With PBE, we obtain for Na4SnO4 (P-1) a calculated VBM–CBM gap of 2.1 eV.

Calculations on Cs2LiYSb2 (P42/nmc) with r2SCAN yield a formation energy with respect to competing phases of -23 meV per atom.

Calculations on KSiB6P (R3m) with r2SCAN+rVV10 yield a ρ of 2.35 g cm⁻³, a formation energy with respect to competing phases of 198 meV per atom and a cohesive energy E_c of 5.32 eV atom⁻¹.

With r2SCAN, we obtain for KCuThS3 (Cmcm) a ρ of 4.75 g cm⁻³, a formation energy with respect to competing phases of -28 meV per atom and a cohesive energy E_c of 4.95 eV atom⁻¹.

With r2SCAN+rVV10, we obtain for MnCuP (P4/nmm) a net magnetic moment μ of 0.0 μB/atom.

Calculations on PbZnB2O5 (C2) with r2SCAN yield a volume per atom of 12 A^3/atom.

With PBE, we obtain for double perovskite K2NaAlH6 a ρ of 1.66 g cm⁻³, a formation energy with respect to competing phases of -41 meV per atom and a cohesive energy E_c of 2.23 eV atom⁻¹.

Calculations on Co2Zn (Fd-3m) with PBE yield a max. atomic moment of 1.64 Bohr magnetons, a net magnetization of 0.97 T, a magnitude of the spin polarisation of the Fermi-level density of states of 60 % and an energy change from FM to the most stable non-FM ordering of 68.9 meV per magnetic atom.

Calculations on ordered In0.75Ga0.25P (Pmn21) with HSE06 yield a calculated minimum vertical gap between the valence and conduction bands of 1.66 eV. As measured, In0.75Ga0.25P (P63mc) has a band gap of 1.6 eV (nanostructure, 10 K, photoluminescence assigned to band-to-band emission).

Calculations on Ta6C5 (C2/m) with PBE yield a ΔH_f of -0.6 eV atom⁻¹.

Calculations on diopside (CaMgSi2O6) with HSE06 yield a ΔH_f of -3.0 eV atom⁻¹. In the lab, CaMgSi2O6 (C2/c) shows a formation enthalpy of -3210.8 kJ/mol (diopside, 298.15 K).

Calculations on Rb2AgI3 (Pnma) with HSEsol yield a calculated minimum vertical gap between the valence and conduction bands of 3.64 eV, a ρ of 4.46 g cm⁻³ and a formation energy with respect to competing phases of -15 meV per atom. When it is measured, the density is 4.23 g/cm³ (K2AgI3 type, single crystal, measured density).

With PBEsol+U+V (U and V by linear response), we obtain for La2MnVO6 (R-3) (element: Mn) a DFT+U+V bandgap E_g (PBEsol functional) of 1.93 eV.

Calculations on Co3MnO4 (R-3m) with r2SCAN+U yield a ρ of 6.15 g cm⁻³ and a formation energy with respect to competing phases of 14 meV per atom.

With r2SCAN+U, we obtain for LiMoO3 (Cc) a calculated minimum vertical gap between the valence and conduction bands of 0.79 eV.

Calculations on Li2BaSi2 (I4/mmm) with PBE yield a ΔH_f of -0.3 eV atom⁻¹.

With HSE06, on the structure from HSEsol, of the electrons alone, at long wavelengths, we obtain for Cu2MgS2 (P-3m1) a n_HSE06 of 2.589 and a HSE06 birefringence of 0.033.

With r2SCAN, we obtain for Fe2IrTcO8 (P2) a formation energy with respect to competing phases of 69 meV per atom, a cohesive energy E_c of 5.16 eV atom⁻¹ and a DOS at the Fermi level of 0.23 per eV per atom.

With r2SCAN, we obtain for RhGeS (P21/c) a ρ of 6.98 g cm⁻³, a formation energy with respect to competing phases of 36 meV per atom, a cohesive energy E_c of 4.66 eV atom⁻¹ and a DOS at the Fermi level of 0.05 per eV per atom.

With r2SCAN+rVV10, we obtain for KNaAl2S4 (P21) a calculated VBM–CBM gap of 4.1 eV.

With r2SCANh, we obtain for Mg16Ti3Si5O32 (Pm) a ΔH_f of -3.1 eV atom⁻¹.

Calculations on AgTaO3 (R-3c) with r2SCANh yield a net magnetic moment μ of 0.0 μB/atom.

With r2SCAN+rVV10, we obtain for Ra2CaBr6 (P21/c) a ρ of 5.07 g cm⁻³, a formation energy with respect to competing phases of 18 meV per atom and a cohesive energy E_c of 4.03 eV atom⁻¹.

Calculations on Mg10O10S (P2) with r2SCAN+rVV10 yield a volume per atom of 10 A^3/atom.